Calculated properties

Compound & Symmetry & Theory & Result & expt. \\
\hline
NaCaB5O6(OH)6·5H2O & P-1 & PBE+D3 & B_0 40 GPa & - \\
CeRu2Si2 & I4/mmm & DFT (PBE) & lattice parameter a 4.198 Å; c 9.708 Å & a = 4.197, c = 9.797 Å (body-centred tetragonal ThCr2Si2 type, diffraction) \\
Magnéli phase V5O9 & - & r2SCAN+rVV10 & formation energy -2.72 eV atom⁻¹ & formation enthalpy -3380.4 kJ/mol, or -2.5025 eV/atom (298 K) \\
In5RhCe & P4/mmm & DFT (PBEsol) & cell volume per atom 22.7 Å3/atom & - \\
Mo5Ge3 & P6_3/mcm & hybrid DFT (HSE06) & cell volume per atom 15.1 Å3/atom & - \\
Sr3Cr2O8 & R-3m & DFT-LDA & local spin moment on Cr 0.68 μB & - \\
Ruddlesden-Popper strontium orthotitanate & - & vdW-DF-cx & lattice parameter a 3.877 Å; c 12.544 Å & a = 3.89, c = 12.609 Å (tetragonal Ruddlesden-Popper n=1, ceramic, powder XRD) \\
brannerite-type magnesium metavanadate & - & DFT (r2SCAN) & atomisation energy per atom 5.77 eV atom⁻¹ & - \\
rock-salt titanium monocarbide & Fm-3m & BLYP & lattice parameter a 4.380 Å & a = 4.327 Å \\
HoRh2 & Fd-3m & PBE+D3 & formation energy -0.75 eV atom⁻¹ & - \\
cubic lutetium dihydride & - & SCAN & lattice parameter a 4.969 Å & a = 5.033 Å (fluorite type) \\
cuprous fluoride (CuF) & F-43m & BEEF-vdW & net magnetic moment μ 0.00 μB per atom & - \\